Formula  Symmetry  Case  Method  Remark  Result  experiment
trigonal CuAs  P-3m1, trigonal  -  HSE06  doubtful: it includes the strain energy of another functional's geometry  formation energy 0.12 eV/atom  -
Sr2ScAlO6  Fm-3m  -  HSE06  -  calculated band gap 0.00 eV  -
rhombohedral HfZrCr3Mo  R3m, rhombohedral  -  PET-OMat-S (machine-learned potential)  -  bulk modulus 175 GPa  -
monoclinic InGeSn4Te6  C2/m, monoclinic  -  r2SCAN  doubtful: the cell and its end members may not have kept one structure  energy of mixing from InSn2Te3 and GeSn2Te3 in the P-3m1 structure 2.876 meV/atom  -
orthorhombic MoPdGeSi  Pmn2_1, orthorhombic  -  HISS  -  calculated band gap 0.00 eV  -
triclinic K2SnSe3  P-1, triclinic  (001) plane strained biaxially by -1.5%  PBEsol  -  energy relative to the unstrained cell 1.077 meV/atom; mean in-plane stress, positive in tension -0.352 GPa  -
cubic Mn2FeGa  -  (001)-plane biaxial strain: -3%, cell clamped out of plane  HSE12  doubtful  energy relative to the unstrained cell 18.72 meV/atom; mean in-plane stress, positive in tension -6.709 GPa  -
Sr6SnGeNF  F-43m  -  r2SCAN  doubtful: the gap is so narrow that the bands may be inverted  mean electron effective mass 0.06 m_e  -
rhombohedral Sn3S3Se2Te  R3, rhombohedral  -  PET-OMAD-S+D3(BJ) (machine-learned potential)  doubtful: it relaxed to a cell whose proportions differ from the given one's by over 8%  formation energy -0.41 eV/atom  -
rhombohedral Mo2N  R-3m, rhombohedral  at 2 gigapascals  HISS  -  volume 11.5 Å³/atom  Mo2N (I41/amd) at ambient pressure: volume 11.76 Å³/atom (diffraction)
orthorhombic ordered SnSe0.75Te0.25  Pmmm, orthorhombic  -  r2SCAN  -  density 6.107 g/cm³; mean distance to the nearest neighbour 3.024 Å; lattice constant a 4.318 Å; lattice constant b 6.123 Å; lattice constant c 8.631 Å; mean distance from the Sn site to its 6 nearest neighbours 3.056 Å  -
tetragonal Nb7Pt  I4/mmm, tetragonal  -  MS1  -  volume 17.3 Å³/atom  -